| Formula | Symmetry | System | Theory | Remark | Result | measured |
|---|---|---|---|---|---|---|
| CdGa2GeAs4 | I-42m, No. 121 | keeping the CdGa2SnAs4 lattice | HSE | - | calculated smallest direct gap 0.367 eV | - |
| Sr2ZnPbS4 | P2/m, No. 10 | - | DD-r²SCANH | - | calculated smallest direct gap 3.397 eV | - |
| ZrGeO4 | I41/amd, No. 141 | (001)-plane biaxial strain: -1% | DD-r²SCANH | - | calculated smallest direct gap 7.435 eV | - |
| K2RbBiF6 | R3, No. 146 | - | PBEsol+D3 | - | calculated smallest direct gap 4.812 eV | - |
| ZnAl2Se4 | I-42m, No. 121 | - | MS2 | - | calculated smallest direct gap 2.698 eV | ZnAl2Se4 (I-4): band gap = 3.5 eV (single crystal, 298 K) |
| w-BN | P63mc, No. 186 | [1-100] axis strained uniaxially by +1.2% | TPSS | - | calculated smallest direct gap 8.466 eV | BN (hexagonal layered, P63/mmc): smallest direct gap = 6.36 eV (film, 300 K, photocurrent excitation spectroscopy) |
| NaAlSbH | R3m, No. 160 | - | WC | - | calculated smallest direct gap 2.041 eV | - |
| Ge | Cmcm, No. 63 | - | HSE | - | calculated smallest direct gap 0.829 eV | - |
| CuAuGa2S4 | I-4 | - | M06-2X | - | calculated smallest direct gap 4.696 eV | - |
| AlSe | R3m | - | r²SCAN+D3(BJ) | - | calculated smallest direct gap 2.699 eV | - |
| Pb4GeSe3Te2 | R3m | on the lattice of Pb4SnSe3Te2 | HSE | doubtful: the cells may differ in a second way, such as a distortion that only some of them made, so their differences needn't come from the stated change | calculated smallest direct gap 1.055 eV | - |
| PbFe2S4 | I4/m, No. 87 | - | HSE03 | - | calculated smallest direct gap 1.995 eV; hole mass (harmonic mean over directions) 0.877 m_e; shear modulus (Hill average) 13.38 GPa; Young's modulus (Hill average) 31.92 GPa; largest spin moment on one atom 3.714 μB; Poisson's ratio (Hill average) 0.193 | - |
| half-Heusler VCoGe | - | - | DFT-LDA | - | calculated smallest direct gap 1.201 eV | - |
| delafossite CuInO2 | R-3m, No. 166 | +2.4% shear, axes [11-20] and [1-100] | GGA-PBEsol | - | calculated smallest direct gap 0.690 eV | - |
| Ge2Bi2Se5 | R3m, No. 160 | - | HSEsol | - | calculated smallest direct gap 0.416 eV | - |
| PbFCl-type SrFI | - | - | r²SCAN0 | - | calculated smallest direct gap 6.588 eV | - |
| CuInSe2 | P-4m2, No. 115 | (001)-plane biaxial strain: -3% | rSCAN | doubtful: the gap is so narrow that the bands may be crossed or inverted | calculated smallest direct gap 0.025 eV | unstrained CuInSe2 (chalcopyrite, I-42d): band gap = 1.04 eV (300 K) |
| K2S | Fm-3m | - | GGA-PBEsol | - | calculated smallest direct gap 2.612 eV | - |
| Ga4AlP3As2 | R3m, No. 160 | (10-10)-plane biaxial strain: -1.5% | HSE | - | calculated smallest direct gap 2.026 eV | - |
| Cs2MgH4 | I4/mmm | - | HSE | - | calculated smallest direct gap 4.249 eV | - |
| NaHgSbSe4 | I-4, No. 82 | - | HSE12s | - | calculated smallest direct gap 2.202 eV; shear modulus (Hill average) 4.66 GPa; Young's modulus (Hill average) 12.70 GPa; elastic constant C11 21.57 GPa; elastic constant C12 10.21 GPa; elastic constant C13 13.71 GPa | - |
| SiH3I | Pmn21, No. 31 | keeping the SiH3Br lattice | HSE06+D3 | - | calculated smallest direct gap 4.703 eV | - |
| MgMoO4 | P21/c, No. 14 | - | DFT-LDA | - | calculated smallest direct gap 4.285 eV | MgMoO4 (C2/m): optical gap = 4.97 eV (the energy at which the edge's Urbach tails converge, from 100 to 500 K, by optical absorption, on a single crystal) |
| Ga2AlAsSb2 | P3m1 | - | HISS | - | calculated smallest direct gap 0.320 eV | - |
| Pb5S2Se3 | I4/mmm, No. 139 | - | HSE | - | calculated smallest direct gap 0.771 eV | - |
| NaLaRuH6 | F-43m, No. 216 | - | HSE | - | calculated smallest direct gap 3.878 eV | - |
| LaMoN3 | Pmc21, No. 26 | [010] axis strained uniaxially by -1.6% | HSE | - | calculated smallest direct gap 2.201 eV | - |
| SrSc2O4 | Cmcm, No. 63 | - | GGA-PBEsol | - | calculated smallest direct gap 2.832 eV | - |
| Al2PSb | Pmc21, No. 26 | (001) biaxial strain, ε∥ = +1%, ε⊥ = 0 | HSE | - | calculated smallest direct gap 1.442 eV | - |
| Mg2Ga2Se5 | P-3m1, No. 164 | - | HSE06+D3(BJ) | - | calculated smallest direct gap 1.460 eV | - |
| Cs4ZnP2 | R-3m, No. 166 | - | GGA-PBEsol | - | calculated smallest direct gap 1.262 eV | - |
| TiSiO4 | F-43m | +3% biaxial strain in the (001) plane, other dimensions held | PBE0 | - | calculated smallest direct gap 6.279 eV | - |